{"formula": "lautite (CuAsS)", "xc": "r²SCAN", "cell parameter a [Å]": 11.34, "lattice parameter b [Å]": 3.770, "lattice constant c [Å]": 5.410, "experiment": "a = 11.356, b = 3.754, c = 5.453 Å (diffraction, on the paper's own axes)"}
{"formula": "Ru2TiTa", "sg": "P4/mmm", "xc": "PBE", "cell parameter a [Å]": 3.098, "lattice constant c [Å]": 6.364, "density ρ [g/cc]": 11.71, "mean nearest-neighbour distance [Å]": 2.691, "shortest interatomic distance [Å]": 2.673}
{"formula": "6R-CaSi2", "sg": "R-3m", "case": "Sc substituting for Ca, 25% Sc", "xc": "PBEsol", "cell parameter a [Å]": 3.841, "lattice constant c [Å]": 28.59, "average bond length at the dopant site (7 nearest neighbors) [Å]": 2.808, "ΔV/V (per-atom volumes) [%]": -4.845}
{"formula": "TiSiC2", "sg": "P63mc", "xc": "PBE", "cell parameter a [Å]": 3.192, "lattice constant c [Å]": 10.72, "density ρ [g/cc]": 3.510, "mean nearest-neighbour distance [Å]": 1.940, "shortest interatomic distance [Å]": 1.912}